1. KNp2Te6 in Immm: HSE06 net spin moment 0.67 μB/atom
2. Ba3Sr2Nb4O15 in P3m1: r²SCAN ΔHf -3.25 eV/atom
3. Ca2Hg6S5Se3 in P3m1: vdW-DF2 average volume per atom 32.1 Å³/atom
4. C16H12N2O8PtS4 in P-1, at 8 GPa: HSE06+D3(BJ) (remark: without LO-TO splitting) top zone-centre optical mode 3314 1/cm
5. NiO2 in I41/amd: r2SCAN+rVV10 density of states N(E) averaged over approximately EF ± 0.2 eV 0.532 states/eV per atom, total-energy difference E − E_P-3m1 242.2 meV atom⁻¹
6. Ga4BSbAs4 in Imm2: evGW0@r2SCAN calculated band gap Eg 0.76 eV
7. Ni2In in P-3m1: HSE06 calculated band gap Eg 0.00 eV
8. Hg2SO4 in P2/c, biaxial ε∥ = +2.4%, (001) plane: r2SCAN+D3(BJ) average volume per atom 16.9 Å³/atom; vs observed: unstrained Hg2SO4 (P2/c): volume = 16.61 Å³/atom (diffraction)